Simulation summary

Calculations on Nb3Ir in Pm-3n with PET-MAD-S 1.6 (machine-learned potential) yield a volume of 17.1 Å³ per atom. In experiments on it, the volume is 16.92 Å³/atom (diffraction). With MACE-MPA-0 (machine-learned potential), we obtain for SmRuSi in P4/nmm a volume of 20.2 Å³ per atom. Experiment gives it a volume of 19.50 Å³/atom (diffraction). With revPBE, we obtain for IrAg<sub>2</sub>CuAl<sub>2</sub> in P-4m2 a volume of 18.6 Å³ per atom. With MACE-MPA-0 (machine-learned potential), we obtain for HfSiO4 in P21 (-2% biaxial strain in the (001) plane) a volume of 19.7 Å³ per atom. When unstrained HfSiO4 (I41/amd) is measured, the volume is 10.73 Å³/atom (diffraction). Calculations on fluorite CaF<sub>2</sub> (-2.4% biaxial strain in the (001) plane) with rev-vdW-DF2 yield a volume of 13.3 Å³ per atom. Experiment gives unstrained CaF2 (Fm-3m) a volume of 13.59 Å³/atom (298 K, diffraction). Calculations on rock-salt CrN in Fm-3m with PET-OMat-S (machine-learned potential) (remark: not the ground state) yield a volume of 8.8 Å³ per atom. As measured, CrN (Fm-3m) has a volume of 8.92 Å³/atom (diffraction). Calculations on Sc4HfZrSi2O14 in Cm with PBE yield a volume of 13.4 Å³ per atom. With MACE-MPA-0 (machine-learned potential), we obtain for beta-Cu<sub>2</sub>HgI<sub>4</sub> in I-42m (+2.4% biaxial strain in the (100) plane) a volume of 36.1 Å³ per atom. Experiment gives unstrained Cu2HgI4 (I-42m) a volume of 32.45 Å³/atom (diffraction). With CHGNet 0.3.0 (machine-learned potential), we obtain for Y<sub>2</sub>MoN<sub>2</sub>O<sub>2</sub> in P-6m2 (at 2.5 GPa) a volume of 13.8 Å³ per atom. With SevenNet-0 (machine-learned potential), we obtain for InGaBi<sub>2</sub> in P4/mmm a volume of 28.4 Å³ per atom. Calculations on TaSiC<sub>2</sub> in P-4m2 with PBEsol yield a volume of 12.3 Å³ per atom. Calculations on AlAgCu<sub>2</sub> in P-3m1 with LDA yield a volume of 13.2 Å³ per atom.